Calculated properties

| formula | symmetry | method | volume [Å³ per atom] | measured |
|---|---|---|---|---|
| cristobalite-type boron arsenate | - | r2SCAN | 11.4 | volume = 11.26 Å³/atom (diffraction) |
| LiZnSi | P-6m2 | r2SCAN | 15.2 | - |
| TiWO5 | Pnma, No. 62 | r2SCANh | 16.6 | - |
| Ba2Y2Sc6In2Al2O3 | I4/mmm, No. 139 | r2SCAN | 22.4 | - |